First-principles data

[r2SCAN meta-GGA] hexagonal zirconium molybdenum oxide (Zr9Mo4O3) (space group P6_3/mmc, no. 194): particle elongation (Gibbs–Wulff construction) = 1.21, flatness of the crystal's equilibrium form = 1, percentage area of the main crystallographic form in the equilibrium habit = 47 %, ⟨γ⟩_Wulff = 1.926 J/m^2, E_form (5 nm NP) = -0.910 eV per atom, Wadell sphericity of the Wulff polyhedron = 0.93
[r²SCAN+rVV10] ScSbTe3 (space group P21/m), (001) surface: surface energy γ = 0.14 J/m^2
[r²SCAN+rVV10] Th3AsN3 (space group R3m): magnetic moment = 0.00 μ_B/atom
[r2SCAN meta-GGA] MgPd6In (space group Fm-3m): mean atomic volume = 15.6 Å^3/atom
[RPBE] Hf4NbN5 (space group I4/m), (310) surface: RPBE adsorption energy of H = -0.55 eV, RPBE adsorption energy of S = -1.81 eV, ΔE_H* − ΔE_S* (RPBE) = 1.27 eV
[r2SCAN meta-GGA] rhombohedral lithium vanadium oxide (LiVO3) (space group R-3, no. 148), (20-25) surface: surface energy γ = 0.53 J/m^2
[GW (G0W0 from r²SCAN)] tetragonal Bi2OS2 (space group P4/nmm, no. 129), start: r²SCAN: calculated bandgap energy = 1.36 eV [observed: band gap 0.99 eV (tetragonal layered, CeOBiS2 type, powder, diffuse reflectance)]
[r²SCAN+rVV10] In8As7N (space group F-43m): volumetric mass density = 5.76 g/cm^3, formation energy with respect to competing phases = 87 meV/atom, atomization energy per atom = 3.21 eV per atom, total DOS at the Fermi energy = 0.08 per eV per atom
[r2SCAN meta-GGA] tetragonal manganese platinum germanide (MnPt5Ge) (space group P4/mmm, no. 123): formation energy of the most stable exchange antisite pair = 1.18 eV
[r2SCAN meta-GGA] Ti2V2C3 (space group R-3m): calculated bandgap energy = 0.00 eV
[HSE06+TS (on r²SCAN+rVV10's structures)] orthorhombic ZrGeTe4 (space group Cmc2_1, no. 36), scheme: MBD-FI, parts: layers: E_exf (HSE06+TS) = 26.5 meV/Å²
[r²SCAN+rVV10] ZrVP (space group Pnma): mean atomic volume = 15.2 Å^3/atom [observed: volume 15.39 Å³/atom (diffraction)]
[r2SCAN meta-GGA] monoclinic K3La(PO4)2 (space group P2_1/m, no. 11): particle elongation (Gibbs–Wulff construction) = 1.08, flatness of the crystal's equilibrium form = 1.61, percentage area of the main crystallographic form in the equilibrium habit = 40 %, ⟨γ⟩_Wulff = 0.52 J/m^2, E_form (5 nm NP) = -2.758 eV per atom, Wadell sphericity of the Wulff polyhedron = 0.835
[revTPSS] rhombohedral titanium molybdenum carbide (Ti4MoC5) (space group R-3m, no. 166): mean atomic volume = 10.1 Å^3/atom
[G0W0 with spin-orbit coupling] rhombohedral bismuth magnesium tin oxide (Bi2MgSnO6) (space group R3, no. 146): calculated bandgap energy = 4.13 eV
[r²SCAN+rVV10] monoclinic SrTiSi2O7 (space group P2_1/c, no. 14): mean atomic volume = 12.2 Å^3/atom